DFT results

N3OSc2Ta [Immm]
functional: HISS
remark: without LO-TO splitting
highest zone-center phonon: 869 cm-1

BaBiCuS3 [P21/m], +1.5% uniaxial deformation along [010], cell otherwise fixed
functional: r²SCAN
remark: doubtful
hole mass (harmonic mean over directions): 1.740 m_e

Cs4IrS4 [C2/m]
functional: GGA-PBEsol
remark: not the ground state
magnetic moment: 0.3 μB/atom

RuInO4 [P21/c]
functional: mBEEF
magnetic moment: 0.5 μB/atom

Se4SnZn3 [I-42m]
functional: r²SCAN
volume: 26 Å³/atom

Nb8Ni3Pd [C2/m]
functional: MACE-MPA-0 (machine-learned potential)
volume: 16 Å³/atom

Fe2Pd7Pt3 [C2/m], sheared by +5.4% between the [010] and [100] axes
functional: HSE
density of states within about 0.4 eV of the Fermi level: 0.505 states/eV per atom
spin polarisation near the Fermi level: -46.73 %
largest spin moment on one atom: 3.816 μB
energy relative to the unstrained cell: 10.91 meV/atom
shear stress: 4.310 GPa

Cd2SSn2Te3 [P4/mmm]
functional: PET-OMAD-S (machine-learned potential)
bulk modulus: 50 GPa

Ca2InO6Sb [R3]
functional: GGA-PBEsol
elastic Debye temperature: 488.7 K

Ba2YInAg2S2Se4 [C2/m], -0.75% uniaxial strain along [100]
functional: HSE
calculated smallest direct gap: 1.390 eV
hole mass (harmonic mean over directions): 0.446 m_e
energy relative to the unstrained cell: 0.252 meV/atom
uniaxial stress, positive in tension: -0.424 GPa

Na2BeGeP2 [P3m1]
functional: r²SCAN
hole mass (harmonic mean over directions): 0.712 m_e
median energy of the optical transitions: 4.160 eV

CuPdRhZr [Pmmm]
functional: TPSS
volume: 15 Å³/atom

TiS2 [C2/m]
functional: r²SCAN
volume: 22 Å³/atom
measured: TiS2 (P-3m1): volume = 18.96 Å³/atom (diffraction)

CuTa [P4/mmm]
functional: HLE17
density of states within about 0.2 eV of the Fermi level: 0.985 states/eV per atom
mean Fermi velocity: 4.601 10⁵ m/s

AlF6Sb [R-3]
functional: r²SCAN
calculated band gap: 5.1 eV

ScAl2SiNO [R-3m]
functional: MACE-MPA-0 (machine-learned potential)
remark: doubtful: it relaxed to a cell whose proportions differ from the given one's by over 8%
shear modulus (Hill average): 43.73 GPa
Young's modulus (Hill average): 115.3 GPa
elastic constant C11: 150.3 GPa
elastic constant C12: 70.06 GPa
elastic constant C13: 90.72 GPa
elastic constant C33: 150.4 GPa

L12 Cu3Pt, uniaxial strain ∥ [110]: +3%
functional: r²SCAN
volume: 13 Å³/atom

Al4NP2As [Pmm2]
functional: r²SCAN
volume: 18 Å³/atom

Co2GeTi [P42/mmc]
functional: PET-OMat-S (machine-learned potential)
bulk modulus: 155 GPa

C7H7BrN2S [P-1], pressure: 2 GPa
functional: HSEsol
calculated band gap: 4.2 eV

TiNb2Mo3 [Cmmm]
functional: GGA-PBEsol
density of states within about 0.2 eV of the Fermi level: 1.014 states/eV per atom

B2 HfRu [Pm-3m], uniaxial strain ∥ [111]: +3%
functional: GGA-PBEsol
remark: without LO-TO splitting
highest zone-center phonon: 174 cm-1

Ca2Pt3Rh [R-3m]
functional: MACE-MPA-0 (machine-learned potential)
elastic constant C44: 50.58 GPa
Poisson's ratio (Hill average): 0.302
longitudinal speed of sound in a polycrystal: 4.158 km/s
transverse speed of sound in a polycrystal: 2.216 km/s
elastic Debye temperature: 277.6 K

TiTa2NbO8 [C222]
functional: r²SCAN
volume: 12 Å³/atom